DFT results

With r²SCAN, we obtain for BaWO4 (space group P21/m) a B$_{0}$ of 58 GPa. Experiment gives BaWO4 (scheelite, I41/a) a bulk modulus of 57 GPa (powder x-ray diffraction under pressure).

Calculations on orthorhombic BaCaGe$_{4}$ (space group Immm) with r²SCAN yield an ω$_{p}$ of 4.57 eV, a v$_{F}$,rms of 7.48 ×10⁵ m/s, a ρ$_{0λ}$ product of 18.5 ×10⁻¹⁶ Ω m², a minimum plasma frequency of 2.76 eV, a maximum Drude plasma frequency of 5.86 eV and a resistivity–mean free path product along the best axis of 12.3 ×10⁻¹⁶ Ω m².

Calculations on cubic Cs$_{2}$AgRuCl$_{6}$ (space group Fm$\bar{3}$m) with r²SCAN+rVV10 yield a principal EFG component V$_{zz}$ at the Ru site of 17.6 ×10²¹ V/m², a Ru-site field-gradient asymmetry parameter of 0.00, a magnitude of the Ru quadrupole coupling constant of 195 MHz, a highest ν$_{NQR}$(Ru) of 58.6 MHz, a principal EFG component V$_{zz}$ at the Cl site of 18.4 ×10²¹ V/m² and a Cl-site field-gradient asymmetry parameter of 0.14.

Calculations on Y3NiAl3Si2 (space group P-62m) with r²SCAN yield an unscreened Drude plasma frequency ħω_p of 3.21 eV, a lowest unscreened intraband plasma energy over electric-field directions of 2.72 eV, a first (lowest) plasmon energy of 15.25 eV, a solar-weighted absorptance of an optically thick sample of 49 %, a luminous transmittance of a 10 nm thick film of 21 % and a hyperbolic window width of 0.06 eV.